{"formula": "NaO6P2Tl", "sg": "C2/c", "xc": "r2SCAN meta-GGA", "mean atomic volume [Å3/atom]": 15}
{"formula": "KHg(CN)2Cl·H2O", "sg": "Pnma", "xc": "r²SCAN+rVV10", "mean atomic volume [Å3/atom]": 17}
{"formula": "Cs2GeI4", "sg": "I4/mmm", "xc": "r²SCAN+rVV10", "mean atomic volume [Å3/atom]": 46}
{"formula": "Co2P2O7·2H2O", "sg": "P21/c", "xc": "r²SCAN+U", "mean atomic volume [Å3/atom]": 10}
{"formula": "HfTi2", "sg": "Cmcm", "xc": "r2SCAN meta-GGA", "mean atomic volume [Å3/atom]": 19}
{"formula": "LiCmSiO4", "sg": "P21/c", "xc": "r2SCAN meta-GGA", "mean atomic volume [Å3/atom]": 13}
{"formula": "S8SrTa4", "sg": "C2/m", "xc": "r2SCAN meta-GGA", "mean atomic volume [Å3/atom]": 23}
{"formula": "K3LaSe6Tb2", "sg": "C2/m", "xc": "r²SCAN+rVV10", "mean atomic volume [Å3/atom]": 30}
{"formula": "ClCu4NaO9P2", "sg": "P21/c", "xc": "r2SCAN meta-GGA", "mean atomic volume [Å3/atom]": 12}
{"formula": "B2 BrK", "xc": "r²SCAN+rVV10", "mean atomic volume [Å3/atom]": 30, "measured": "BrK (Fm-3m): volume 35.69 Å³/atom (diffraction)"}
{"formula": "Cu3Ni", "sg": "I4/mmm", "xc": "r2SCAN meta-GGA", "mean atomic volume [Å3/atom]": 11}
{"formula": "CoPdTi4", "sg": "P4/mmm", "xc": "r2SCAN meta-GGA", "mean atomic volume [Å3/atom]": 15}
{"formula": "AlLa6Te2", "sg": "P-62m", "xc": "r²SCAN+rVV10", "mean atomic volume [Å3/atom]": 32}
{"formula": "Al2Cl8CsTl", "sg": "R-3", "xc": "r²SCAN+rVV10", "mean atomic volume [Å3/atom]": 30}
{"formula": "C4H11N2O6P", "sg": "P21", "xc": "r²SCAN+rVV10", "mean atomic volume [Å3/atom]": 9, "measured": "volume 9.59 Å³/atom (295 K, diffraction)"}
{"formula": "Ti2FeCo", "sg": "Fm-3m", "xc": "r2SCAN meta-GGA", "mean atomic volume [Å3/atom]": 13}